Calculated properties

crystal; space group; case; method; result; experimental value
MnTe2; Pa-3; +1.5% biaxial strain in the (110) plane; LAK; "N(E) within ~0.4 eV of EF 0.529 states/eV per atom; spin polarisation near the Fermi level 7.11 %; largest local spin magnetic moment μ_spin 3.979 μ_B"; unstrained MnTe2 (pyrite, Pa-3): ordered moment 5 μB (for Mn)
ordered Ga1.5Al0.5O3; Cm; +2.4% [100] uniaxial strain; DFT-PBEsol; effective mass of electrons 0.27 m_0; -
HgBi2TiO6; P4mm; at 2 GPa; PBE+D3(BJ); "a 5.306 Å; unit-cell edge length c 5.275 Å; D_calc 8.525 g cm⁻³; average nearest-neighbor distance 2.001 Å; shortest center-to-vertex distance in the O coordination polyhedron 1.781 Å; distance from O to its farthest first-shell neighbor 2.056 Å"; -
Ti6GaBSb; P-6; external pressure of 8 GPa; DFT (r2SCAN); N(E) within ~0.2 eV of EF 0.562 states/eV per atom; -
ScIn2GaO6; R3; (0001) in-plane biaxial strain of -3%; DFT-PBE; avg. in-plane stress (+ = tension) -10.76 GPa; -
Sr2CuO2Br2; I4/mmm; (100) in-plane biaxial strain of +2.4%; PBE+D3(BJ)+U; N(E) within ~0.2 eV of EF 0.127 states/eV per atom; -
NbN (niobium nitride); P6_3mc; -; DFT (r2SCAN); "N(E) within ~0.2 eV of EF 0.256 states/eV per atom; mean Fermi velocity ⟨vF⟩ 3.191 10⁵ m/s; total energy with respect to the NaCl-type structure 210.7 meV atom⁻¹"; -
SmTiFe11C; Imm2; -; DFT-PBE; E_form -0.1 eV/atom; -
Ga2AlN3; P3m1; P3m1 order with 33% unlike pairs; HSE03; computed energy gap 3.7 eV; Ga2AlN3 (alloy, P63mc): band gap 4.09 eV (film, photoluminescence peak)
TaNbC2; P-6m2; -; DFT-PBE; E_form -0.5 eV/atom; -
Nb3V3S8; Pm; -; MACE-MPA-0 (machine-learned potential); "Hill-averaged shear modulus GH 47.61 GPa; Hill Young's modulus EH 116.8 GPa; Poisson's ratio (Voigt–Reuss–Hill average) 0.227; aggregate compressional wave velocity VP 5.496 km s⁻¹; speed of sound (shear waves, polycrystal) 3.265 km s⁻¹; Debye temperature from elastic constants 408.6 K"; -
ordered LiCl0.5I0.5; R-3m; (10-10) in-plane biaxial strain of -3.6%; DFT-PBE; computed direct band gap 3.395 eV; -
WMoN; R3m; external pressure of 3 GPa; DFT (r2SCAN); volume per atom 12 Å3/atom; -
Mn3Fe2O5; R-3m; -; MACE-MPA-0 (machine-learned potential); "Hill-averaged shear modulus GH 42.90 GPa; Hill Young's modulus EH 119.1 GPa; c11 268.9 GPa; c12 154.2 GPa; c13 124.3 GPa; c33 261.8 GPa"; -
MgAgSb; F-43m; +1.2% biaxial strain in the (001) plane; DFT-PBEsol; volume per atom 23 Å3/atom; unstrained MgAgSb (I-4c2): volume 22.27 Å³/atom (diffraction)
ZrTa2; I4/mmm; -1.5% [001] uniaxial strain; EAM (force field); "elastic strain energy 1.619 meV atom⁻¹; σ_uniaxial (tensile > 0) -1.776 GPa"; -